First-principles data

Within r2SCAN, Ti4In3B2 [P4/mmm] (remark: the magnetic order is undecided) is found to have a magnetic moment per atom of 0.18 Bohr magnetons per atom.

AgCu2AsO4 [P-42c] was studied in r²SCAN+rVV10, where its atomic volume equals 12.4 A^3/atom.

Within PBEsol+DMFT at 600 K with a fixed double counting, Mn3Be3C [Fd-3m] (double counting: fixed, bands: pbesol, kelvin: 600) is found to have a magnetic-ion contribution to the states at the poorer edge of the DMFT gap (0 if there is no gap or a wide band sets it) of 0.00 %.

Co2Si [Pnma] was studied in r2SCAN, where its atomic volume equals 10.4 A^3/atom. In experiments on Co2Si (Pnma), the volume is 10.89 Å³/atom (diffraction).

Within r²SCAN+rVV10, CuBiSb2 [P-3] is found to have a density of 7.91 g cm⁻³, an energy relative to the most stable decomposition products of 77 meV per atom, a cohesive energy of the solid of 3.00 eV per atom and a DOS at EF of 0.24 per eV per atom.

Bi [P-3m1] was studied in r²SCAN+rVV10, where its formation enthalpy equals 0.06 eV per atom.

La2Zn3P4 [Pmc2_1] was studied in r²SCAN+rVV10, where its atomic volume equals 20.4 A^3/atom.

Within r²SCAN+U, Mg4NiMn3O8 [C2/m] is found to have a magnetic moment per atom of 0.44 Bohr magnetons per atom.

Zr2WRe3 [P63/mmc] was studied in PBEsol, where its modulus of rigidity equals 65 GPa and its elastic modulus equals 180 GPa.

Within r2SCAN, Cs2BaI4 [C2] is found to have a formation enthalpy of -1.91 eV per atom.

Within r2SCAN, the (100) surface plane of V8GaC4 [C2/m] is found to have a surface energy σ of 2.70 J/m2.

Within r2SCAN, Mo6AgC [Cm] is found to have an atomic volume of 14.7 A^3/atom.

Ni2W2O9 [Cmc21] was studied in r²SCAN+U, where its calculated smallest valence-to-conduction band separation at the same k-point equals 1.09 eV.

Within the RPA on the bulk modulus (on r²SCAN's orbitals), HfZr2Ta2Al2Si [Cmcm] is found to have a RPA bulk modulus of 149 GPa.

Within r2SCAN, Ti2ReO6 [P4_2/mnm] is found to have a largest local moment of 0.44 μ_B, a μ0M of 0.00 T, an absolute spin polarisation at the Fermi level of 0.00 % and a ferromagnetic stabilization energy relative to the lowest competing magnetic order of -11 meV per magnetic atom.

Within r²SCAN+rVV10, AgCuPO4 [C2/m] is found to have an atomic volume of 12.0 A^3/atom. When AgCuPO4 (P21/c) is measured, the volume is 11.65 Å³/atom (293 K, diffraction).

Within HSE06, magnesium telluride [Pm-3n] is found to have a calculated bandgap energy of 3.03 eV. Experimentally, MgTe (phase not stated) has a band gap of 3.49 eV.

Fe3GaO6 [P-1] was studied in r²SCAN+U, where its magnetic moment per atom equals 0.00 Bohr magnetons per atom.

Tc3Mn4Os [Pm] was studied in r2SCAN, where its modulus of rigidity equals 65 GPa and its elastic modulus equals 174 GPa.

TaCrC [P4/mmm] was studied in r2SCAN, where its formation enthalpy equals -0.41 eV per atom.

Within r²SCAN+rVV10, ScMnInBi3 [P4/nmm] is found to have a formation enthalpy of -0.18 eV per atom.

The (001) surface of Mn3Fe [Immm] was studied in r2SCAN, where its surface energy σ equals 2.14 J/m2.

BiOsO4 [P-1] was studied in r2SCAN, where its atomic volume equals 12.9 A^3/atom.

NiAs-type barium oxide was studied in r2SCAN, where its magnetic moment per atom equals 0.00 Bohr magnetons per atom.

Within r2SCAN, Rb3K4Mg8Ga8(NO)F48·H2O [P1] is found to have a bulk modulus K of 51 GPa.

Rh2O3(II)-type alumina was studied in r2SCAN, where its density equals 4.07 g cm⁻³, its energy relative to the most stable decomposition products equals 101 meV per atom and its cohesive energy of the solid equals 6.35 eV per atom. Experiment gives Al2O3 (phase not stated) a density of 4 g/cm³ (fibre) and a cohesive energy of 6.389 eV per atom (atomization enthalpy at 298 K, thermochemical cycle).

Within r2SCAN, HfAl3Si [Pmmn] is found to have a density of 5.69 g cm⁻³, an energy relative to the most stable decomposition products of 23 meV per atom, a cohesive energy of the solid of 4.69 eV per atom and a DOS at EF of 0.26 per eV per atom.

The (10-1) surface plane of Co3NiAlSi3 [Pm] was studied in r2SCAN, where its surface energy σ equals 2.21 J/m2.

Sr3Y2Si3 [Pc] was studied in r2SCAN (remark: the magnetic order is undecided), where its largest local moment equals 0.12 μ_B, its μ0M equals 0.03 T and its absolute spin polarisation at the Fermi level equals 14 %.

Within r2SCAN, antiperovskite rubidium auride oxide [Pm-3m] is found to have a modulus of rigidity of 10 GPa and an elastic modulus of 26 GPa.

Within r²SCAN+rVV10, SrCuAsF7 [P-1] is found to have an atomic volume of 14.0 A^3/atom.

LaCu3O6 [P-3m1] was studied in r2SCAN, where its formation enthalpy equals -1.36 eV per atom.